Computed values

HgS4Se2Zn5 (space group #8), (001) biaxial strain, ε = +1% by Stillinger-Weber (force field) → volume per atom 22.0 Å³/atom
cubic zirconium(IV) carbide, external pressure of 10 GPa by GGA-PBEsol → volume per atom 12.3 Å³/atom; vs experimental value: ZrC (Fm-3m) at ambient pressure: volume = 12.98 Å³/atom (298 K, diffraction)
B7InN8 (space group #38) by rev-vdW-DF2 → volume per atom 9.7 Å³/atom
G-phase Co16Si7Zr6 by GGA-PBE → volume per atom 12.7 Å³/atom
AsGaInN (space group #156) by GGA-PBEsol → volume per atom 18.8 Å³/atom
Al5Rh2 (space group #194), (10-10) biaxial strain, ε = +1.5% by GGA-PBEsol → volume per atom 15.3 Å³/atom
cubic diamond (carbon), uniaxial strain ε = +3% along [001] by GGA-PBEsol → volume per atom 5.8 Å³/atom; vs experimental value: unstrained C (Fd-3m): volume = 5.67 Å³/atom (323 K, diffraction)
ordered In0.4Ga0.6As (space group #119), uniaxial strain ε = +2.25% along [110] by GGA-PBEsol → volume per atom 25.0 Å³/atom
CrF6HgRb (space group #74) by PBE+U → volume per atom 16.9 Å³/atom
BaHg2O5Sn (space group #156) by revPBE+D3(BJ) → volume per atom 15.8 Å³/atom
CN3Zr4 (space group #221) by PET-MAD-S 1.6 (machine-learned potential) → volume per atom 12.4 Å³/atom
Ca3SnS (space group Pm-3m) by AM05 → volume per atom 28.9 Å³/atom